Calculated properties

formula, symmetry, case, method, remark, result, experiment
calcium lanthanum sulfide, I-42d, -, r²SCAN, -, length of lattice vector a 8.685 Å; c lattice constant 8.742 Å, -
Sn3STe2, P-3m1, "substitutional I on the Te site, 1 out of 8", GGA-PBEsol, -, length of lattice vector a 4.365 Å; c lattice constant 10.50 Å; ⟨d⟩ from the doped site to its 6 NNs 3.259 Å; relative change in volume per atom 2.139 %, -
BiFeO3, R3c, -, GGA-PBEsol, not the ground state, length of lattice vector a 5.455 Å; c lattice constant 13.38 Å; ρ 9.039 g/cc; avg. NN distance rNN 2.027 Å; min. internuclear distance 1.942 Å, "a = 5.578, c = 13.865 Å (powder XRD), density 8.33 g/cm³ (rhombohedral R3c, powder, X-ray density, XRD Rietveld)"
CoCuAl2, Cmmm, -, DFT-LDA, -, length of lattice vector a 4.918 Å; unit-cell parameter b 8.388 Å; c lattice constant 7.940 Å, -
TaWO4, Cmmm, -, r²SCAN, -, length of lattice vector a 7.015 Å; unit-cell parameter b 7.055 Å; c lattice constant 2.756 Å, -
MnFeC2O6, R-3, -, GGA-PBEsol, not the ground state, length of lattice vector a 4.713 Å; c lattice constant 15.19 Å, -
CoCu, P-6m2, -, DFT-LDA, -, length of lattice vector a 2.429 Å; c lattice constant 4.113 Å; ρ 9.675 g/cc; avg. NN distance rNN 2.429 Å; mean interatomic distance between copper and its 12 nearest neighbouring atoms 2.459 Å, -
YC2, Immm, under +1% of biaxial strain in the (100) plane, GGA-PBE, -, length of lattice vector a 3.656 Å; unit-cell parameter b 3.714 Å; c lattice constant 6.253 Å, -
HfWTi2O8, Pmm2, "substitutional Bi on the Ti site (site 1 of 2), 1 out of 4", GGA-PBEsol, -, length of lattice vector a 3.981 Å; unit-cell parameter b 6.649 Å; c lattice constant 8.213 Å; ⟨d⟩ from the doped site to its 5 NNs 2.249 Å; relative change in volume per atom 4.884 %, -
SrCrO2, P4/mmm, "substitutional Au on the Cr site, 1 out of 8", GGA-PBE, -, length of lattice vector a 4.038 Å; c lattice constant 3.452 Å; ⟨d⟩ from the doped site to its 4 NNs 2.165 Å; relative change in volume per atom 2.384 %, -
Ti4Cu2O, F-43m, "Li substituting for Cu (6-fold site), 1 in 8", GGA-PBEsol, -, length of lattice vector a 11.33 Å; ⟨d⟩ from the doped site to its 6 NNs 2.449 Å; relative change in volume per atom 0.179 %, -
BaScO2I, C2/c, -, GGA-PBEsol, -, length of lattice vector a 6.043 Å; unit-cell parameter b 13.73 Å; c lattice constant 5.654 Å, -
Ni12Al2BiSb, Fmm2, -, GGA-PBEsol, -, length of lattice vector a 8.292 Å; unit-cell parameter b 10.41 Å; c lattice constant 8.835 Å, -
indium monosulfide, R3m, -, PBE+D3(BJ), -, length of lattice vector a 3.880 Å; c lattice constant 24.09 Å, -
rock-salt lithium chloride, Fm-3m, -, r²SCAN, -, length of lattice vector a 5.117 Å; ρ 2.101 g/cc; avg. NN distance rNN 2.559 Å; min. internuclear distance 2.559 Å, "a = 5.13 Å (cF8), density 2.068 g/cm³ (rock salt, 295 K, X-ray density)"
Sn2Si3Ge5, Cm, "Al substituting for Si (site 1 of 2), 1 in 9", r²SCAN, -, length of lattice vector a 7.063 Å; unit-cell parameter b 20.47 Å; c lattice constant 4.072 Å; ⟨d⟩ from the doped site to its 4 NNs 2.469 Å; relative change in volume per atom 0.716 %, -
hexagonal niobium disilicide, -, -, GGA-PBEsol, -, length of lattice vector a 4.771 Å; c lattice constant 6.572 Å; ρ 5.731 g/cc; avg. NN distance rNN 2.573 Å; min. internuclear distance 2.558 Å, "a = 4.797, c = 6.592 Å (CrSi2 type), density 5.66 g/cm³ (C40)"
Na2HCl, R-3m, "substitutional S on the Cl site, biaxially strained by -0.8% in the (0001) plane ({111} in cubic notation), substituted fraction 1/7", GGA-PBEsol, -, length of lattice vector a 3.692 Å; c lattice constant 18.54 Å; ⟨d⟩ from the doped site to its 6 NNs 2.759 Å; relative change in volume per atom 0.767 %, -
K6CTe, C2/m, -, GGA-PBEsol, -, length of lattice vector a 9.549 Å; unit-cell parameter b 5.501 Å; ρ 1.712 g/cc; avg. NN distance rNN 3.113 Å; mean interatomic distance between tellurium and its 6 nearest neighbouring atoms 3.409 Å, -
titanium monoselenide, Pnma, -, GGA-PBE, -, length of lattice vector a 6.476 Å; unit-cell parameter b 3.471 Å; c lattice constant 6.267 Å, "a = 6.462, b = 3.494, c = 6.222 Å (diffraction, on the paper's own axes)"
WMoO6, Pm, -, rVV10, -, length of lattice vector a 3.876 Å; unit-cell parameter b 3.746 Å; c lattice constant 7.290 Å; ρ 6.062 g/cc; avg. NN distance rNN 1.791 Å; angle β between the conventional lattice vectors a and c 103.4 degrees, -
Ga2AsBi, R3m, "Sb substituting for As, 1 in 13", DFT-LDA, -, length of lattice vector a 4.202 Å; c lattice constant 20.74 Å; ⟨d⟩ from the doped site to its 4 NNs 2.646 Å; relative change in volume per atom 0.794 %, -
AlGaN2, -, free-standing 2D crystal, GGA-PBE, -, length of lattice vector a 3.172 Å; avg. NN distance rNN 1.818 Å; thickness t measured between outermost atomic centres 0.000 Å; mean interatomic distance between aluminum and its 3 nearest neighbouring atoms 1.808 Å; mean interatomic distance between gallium and its 3 nearest neighbouring atoms 1.855 Å, -
Se, Pbam, -, GGA-PBE, -, length of lattice vector a 4.506 Å; unit-cell parameter b 8.558 Å; c lattice constant 2.738 Å, -
CsCaCl3, Cmmm, "Lu substituting for Ca, under -1.5% of biaxial strain in the (110) plane (on the ordered crystal's own axes), 1 in 6", GGA-PBE, -, length of lattice vector a 7.613 Å; unit-cell parameter b 7.778 Å; c lattice constant 5.383 Å; ⟨d⟩ from the doped site to its 6 NNs 2.632 Å; relative change in volume per atom -0.513 %, -
InAlSbAs, P3m1, -, GGA-PBEsol, -, length of lattice vector a 4.318 Å; c lattice constant 7.083 Å; ρ 4.915 g/cc; avg. NN distance rNN 2.558 Å; mean interatomic distance between antimony and its 4 nearest neighbouring atoms 2.695 Å, -
Cd2AuAg, Fm-3m, "Zn substituting for Au, 25% Zn", DFT-LDA, -, length of lattice vector a 6.530 Å; ⟨d⟩ from the doped site to its 8 NNs 2.814 Å; relative change in volume per atom -0.421 %, -
cesium aluminum hydride, Pnma, "substitutional Ge on the Al site, 1 out of 4", GGA-PBE, -, length of lattice vector a 10.27 Å; unit-cell parameter b 5.851 Å; c lattice constant 8.119 Å; ⟨d⟩ from the doped site to its 4 NNs 1.657 Å; relative change in volume per atom -0.786 %, -
Ag3In4Sb, Pm, "substitutional Pb on the Ag site (next to 1 Ag and 6 In), with 16.7% lead", GGA-PBEsol, -, length of lattice vector a 5.704 Å; unit-cell parameter b 4.359 Å; c lattice constant 7.763 Å; ⟨d⟩ from the doped site to its 7 NNs 3.140 Å; relative change in volume per atom 5.075 %, -
CoNi2Si6, P-3m1, "substitutional Ge on the Si site (next to 3 Co, 1 Ni and 6 Si), 1 out of 24", GGA-PBEsol, -, length of lattice vector a 3.776 Å; c lattice constant 9.344 Å; ⟨d⟩ from the doped site to its 10 NNs 2.547 Å; relative change in volume per atom 0.723 %, -
W2MoSi4Ge2, C2, "substitutional Al on the Si site (next to 2 Ge, 3 Mo, 3 Si and 2 W), 1 out of 12", GGA-PBE, -, length of lattice vector a 4.703 Å; unit-cell parameter b 8.180 Å; c lattice constant 6.683 Å; ⟨d⟩ from the doped site to its 10 NNs 2.691 Å; relative change in volume per atom 0.503 %, -
KLaTi2O6, Amm2, "substitutional Cl on the O site (site 3 of 3), 1 out of 18", GGA-PBE, -, length of lattice vector a 8.575 Å; unit-cell parameter b 5.556 Å; c lattice constant 5.560 Å; ⟨d⟩ from the doped site to its 2 NNs 2.432 Å; relative change in volume per atom 7.694 %, -